With DFT (PBEsol), we obtain for AlInGa2O6 (space group R3) a frequency of the lowest Γ-point optical mode (negative values denote imaginary frequencies) of 148.4 cm-1, a direction-averaged optical dielectric constant of 4.250, a direction-averaged n(0) of 2.062 and a linear birefringence (e-ray index minus o-ray index) of -0.029.
Calculations on Nb2CIn MAX phase (space group P63/mmc) with SevenNet-0 (machine-learned potential) yield an atomic volume of 16 Å³ per atom.
Calculations on bcc Rb (uniaxial strain ε = +2% along [001]) with DFT (PBEsol) yield an atomic volume of 85 Å³ per atom. As measured, unstrained Rb (Im-3m) has a volume of 88.14 Å³/atom (77 K, diffraction).
Calculations on L12 Fe$_{3}$Ga (space group Pm$\bar{3}$m, no. 221) with PW91 yield a magnetization M of 1.7 μB per atom.